Computed values

Within PBE, a (0 1 0)-oriented surface of orthorhombic chromium tantalum oxide (CrTaO₄) [Cmmm, no. 65] (9.8 Å film) is found to have a magnetic moment per atom of 0.50 μB/atom.
marcasite-type RuAs₂(0 1 0) surface (12.3 Å film) was studied in PET-OMat-S (machine-learned potential), where its surface energy equals 1.21 J m-2.
Within PBEsol, TiSnGe4O12 [C2] is found to have a volume per atom of 13.2 Å3/atom.
A neutral N vacancy in hexagonal molybdenum nitride (MoN) [P6₃/mmc, no. 194] (32-atom cell) was studied in PBE, where its avg. 1NN radial relaxation around the defect (+ outward, − inward) equals -0.005 Å and its max. displacement of host atoms equals 0.061 Å.
Within rev-vdW-DF2, a neutral Au antisite on the Sc site in hexagonal scandium gold germanide (ScAuGe) [P6₃mc, no. 186] (36-atom cell, from the pure elements) (remark: doubtful: it includes the strain energy of another functional's geometry) is found to have a formation energy of 2.99 eV.
A sheet of orthorhombic ordered W₀.₅Mo₀.₅Te₂ [Pmmn, no. 59] (1 layer) was studied in r²SCAN+rVV10, where its ionization potential equals 4.95 eV.
As measured, Al (Fm-3m) has a work function of 4.08 eV (approximate, electrode metal). Within LDA, the (10-10) surface of dhcp Al [P63/mmc] (7.4 Å film) is found to have a vacuum work function of 4.02 eV.
Within PBE, neutral F in an interstitial position in cubic ordered Ga₀.₂₅Sc₀.₇₅N [P4̄3m, no. 215] (32-atom cell) is found to have a total spin magnetic moment of the cell of 1 Bohr magnetons and a maximum local spin moment of 0.120 Bohr magnetons.
A neutral Cl vacancy in B1 AgCl (32-atom cell) was studied in PBEsol, where its avg. 1NN radial relaxation around the defect (+ outward, − inward) equals -0.720 Å and its max. displacement of host atoms equals 0.720 Å.
cubic Cs₂SiF₆ [Fm3̄m, no. 225] was studied in r²SCAN+rVV10, where its computed width of the largest electronic gap close to EF equals 8.148 eV and its computed HOMO-LUMO energy gap ΔEHL equals 8.148 eV.
A neutral Sc vacancy (site 2 of 3) in Sc3GaAlN5 [Cm] (30-atom cell, from the pure elements) was studied in r2SCAN, where its formation energy equals 9.72 eV.
Within PBEsol, the (110) surface of Mg4ZnO5 [I4/m] (14.2 Å film) is found to have an electron affinity (EA) of 2.29 eV.
As measured, undoped Li3Bi (Fm-3m) has a band gap of 0.7 eV (thermal gap). In substituting for Li (next to 4 Bi and 4 Li) in cubic Li3Bi [Fm-3m] (2.08% In) was studied in HSEsol, where its computed width of the largest electronic gap close to EF equals 0.378 eV, its total spin magnetic moment of the cell equals 0.000 Bohr magnetons and its maximum local spin moment equals 0.000 Bohr magnetons.
A (100) film of ordered W₀.₅Mo₀.₅Si₂ (about 8 Å thick ({001} on the underlying tetragonal axes), with Ge for the outermost Si) was studied in PBEsol, where its vacuum work function equals 4.52 eV.
As measured, the (111) surface of Fe (Im-3m) has a work function of 4.81 eV ((111) face). α-Fe(1 1 1) surface (9.0 Å film) was studied in PBEsol, where its vacuum work function equals 3.98 eV.
Within SevenNet-0+D3(BJ) (machine-learned potential), rhombohedral indium aluminum oxide (InAlO₃) [R3c, no. 161] is found to have a shear modulus (VRH average) of 86.93 GPa, a Hill-averaged Young's modulus of 222.8 GPa, a C11 of 343.4 GPa, a C12 of 149.3 GPa, a C13 of 94.26 GPa and a C33 of 222.2 GPa.
Within rVV10, a (001) film of tantalum silicide (TaSi₂) (about 8 Å thick, with Ge for the outermost Si) is found to have a vacuum work function of 4.50 eV.
rhombohedral SnSb₂Se₂Te₂ [R3m, no. 160] was studied in PET-OMat-S+D3(BJ) (machine-learned potential), where its shear modulus (VRH average) equals 15.64 GPa, its Hill-averaged Young's modulus equals 41.11 GPa, its C11 equals 66.76 GPa, its C12 equals 25.35 GPa, its C13 equals 30.24 GPa and its C33 equals 38.26 GPa.
Within LDA, a (0001)-oriented surface of rhombohedral indium copper oxide (InCu₃O₂) [R3̄m, no. 166] (9.7 Å film) is found to have a vacuum work function of 5.01 eV.
F-site Se in cubic CaF₂ (1 in 16) was studied in r2SCAN, where its unit-cell parameter a equals 5.614 Å, its doped-site bond distance d_avg, averaged over the 4 nearest neighbours equals 2.638 Å and its volumetric strain based on volume per atom equals 9.254 %.
rhombohedral Au₃NbSe₃S [R3m, no. 160] was studied in PBE, where its volume per atom equals 28.1 Å3/atom.
Ni-site Ga in hexagonal NiTe (under +0.5% of biaxial strain in the (0001) plane, 1 in 16) was studied in r2SCAN, where its energy of substitution equals 0.84 eV.
Within r2SCAN, a neutral Ba vacancy (site 2 of 2) in orthorhombic barium hafnium titanium oxide (Ba₃HfTi₂O₉) [Pmm2, no. 25] (30-atom cell) is found to have a total spin magnetic moment of the cell of 2 Bohr magnetons and a maximum local spin moment of 0.408 Bohr magnetons.
Within PBE+D3(BJ), a sheet of rhombohedral ZrNCl [R3̄m, no. 166] (1 layer) is found to have a harmonic mean of the directional hole effective masses of 2.625 mₑ.